{"compound": "LuHfTaO6", "space_group": "P-1, #2", "method": "r2SCAN", "energy of formation [eV per atom]": -3.6}
{"compound": "ScNiZn", "space_group": "Pnma", "method": "PBE", "energy of formation [eV per atom]": -0.5}
{"compound": "Hf3TeSe5", "space_group": "Cm, #8", "method": "r2SCAN+rVV10", "energy of formation [eV per atom]": -1.4}
{"compound": "Cu3Fe3O8", "space_group": "R-3m, #166", "method": "r2SCAN", "energy of formation [eV per atom]": -1.2}
{"compound": "BiHfO3F", "space_group": "Pc, #7", "method": "HSE06", "energy of formation [eV per atom]": -2.6}
{"compound": "KB2O3F", "space_group": "P6_3, #173", "method": "PBE", "energy of formation [eV per atom]": -2.5}
{"compound": "Ca2GaSe", "space_group": "Cmcm", "method": "r2SCAN", "energy of formation [eV per atom]": -1.4}
{"compound": "CeRu5Al4", "space_group": "C2/m, #12", "system": "spin polarisation off", "method": "r2SCAN", "energy of formation [eV per atom]": -0.6}
{"compound": "NaNiRuF6", "space_group": "P312", "method": "r2SCAN+rVV10", "energy of formation [eV per atom]": -2.2}
{"compound": "BeMnCl4", "space_group": "I-42m, #121", "method": "r2SCAN+U", "energy of formation [eV per atom]": -1.6}
{"compound": "Sr4Ag2C6Se5", "space_group": "P-1, #2", "method": "r2SCAN+rVV10", "energy of formation [eV per atom]": -1.1}
{"compound": "BaCu2In2Se5", "space_group": "P222_1, #17", "method": "HSEsol", "energy of formation [eV per atom]": -0.9}
{"compound": "potassium phosphide (K3P)", "space_group": "P6_3/mmc, #194", "method": "r2SCAN", "energy of formation [eV per atom]": -0.4}
{"compound": "α-CrF4", "space_group": "P42/mnm", "method": "r2SCAN+U+rVV10", "energy of formation [eV per atom]": -2.6, "measured": "formation enthalpy = -1203 kJ/mol (give or take 0.027, at 298 K, from gas-phase and heterogeneous equilibria)"}
{"compound": "Rb5I3BrCl", "space_group": "Imm2", "method": "r2SCAN+rVV10", "energy of formation [eV per atom]": -1.9}
{"compound": "BaCu2Ge2", "space_group": "I4/mmm, #139", "system": "spin polarisation off", "method": "r2SCAN", "energy of formation [eV per atom]": -0.3}
{"compound": "Be5B12", "space_group": "P1", "method": "r2SCANh", "energy of formation [eV per atom]": 0.0}
{"compound": "Zr2Ir5AlB2", "space_group": "P4/mbm", "method": "PBE", "energy of formation [eV per atom]": -0.8}
{"compound": "BeCrVO4", "space_group": "Pnma, #62", "method": "r2SCAN", "energy of formation [eV per atom]": -2.7}
{"compound": "LaIr3Be2", "space_group": "P6/mmm, #191", "method": "r2SCAN", "energy of formation [eV per atom]": -0.7}
{"compound": "In2WO6", "space_group": "Pbcn, #60", "method": "r2SCAN", "energy of formation [eV per atom]": -2.1}
{"compound": "KFeCl4", "space_group": "P1", "method": "r2SCAN+U+rVV10", "energy of formation [eV per atom]": -1.5}
{"compound": "strontium chromate (SrCrO4)", "space_group": "P6_222, #180", "method": "r2SCAN", "energy of formation [eV per atom]": -2.5, "measured": "SrCrO4 (monoclinic, P21/c): formation enthalpy = -2.479 eV/atom"}
{"compound": "rock-salt LuSe", "space_group": "Fm-3m", "method": "r2SCAN", "energy of formation [eV per atom]": -1.8}
{"compound": "Cs3NiCoO5", "space_group": "P1, #1", "method": "r2SCAN+U", "energy of formation [eV per atom]": -1.3}
{"compound": "KMo2F7", "space_group": "C2, #5", "method": "r2SCAN", "energy of formation [eV per atom]": -2.7}
{"compound": "MgRh4Zn3", "space_group": "P4/mmm, #123", "method": "r2SCAN", "energy of formation [eV per atom]": -0.4}
{"compound": "MgIr2Ga4", "space_group": "P4/mmm, #123", "method": "r2SCAN", "energy of formation [eV per atom]": -0.4}
{"compound": "Tl3NiCl5", "space_group": "Cmcm, #63", "method": "r2SCAN+U", "energy of formation [eV per atom]": -1.1}
{"compound": "orthorhombic calcium hafnate", "method": "r2SCAN+rVV10", "energy of formation [eV per atom]": -3.7, "measured": "formation enthalpy = -433 kcal/mol (298 K)"}
{"compound": "Li2TiGeO5", "space_group": "P4/nmm", "method": "r2SCAN", "energy of formation [eV per atom]": -2.5}
{"compound": "Li2SnTeO6", "space_group": "Pnn2, #34", "method": "r2SCAN", "energy of formation [eV per atom]": -1.7}